Calculated properties

| Compound | Symmetry | System | Theory | Remark | Result | measured |
|---|---|---|---|---|---|---|
| La₂Sb | I4/mmm, no. 139 | - | GGA-PBEsol | - | density of states within about 0.2 eV of the Fermi energy 1.331 states/eV per atom | - |
| GeSe (germanium(II) selenide) | - | 2D form, -1.5% in-plane biaxial strain | LDA | without LO-TO splitting | ω_max(Γ) 232 cm^-1 | - |
| anatase titanium(IV) oxide | - | under biaxial strain of -1% in the (110) plane | GLLB-SC | - | calculated band gap Eg 4.23 eV | unstrained TiO2 (anatase, I41/amd): band gap 3.2 eV |
| Si2CGe | P-4m2 | +1% uniaxial strain along [110] | GGA-PBE | - | density of states within about 0.2 eV of the Fermi energy 0.068 states/eV per atom; elastic strain energy 0.786 meV atom⁻¹; σ (uniaxial, tension positive) 1.736 GPa | - |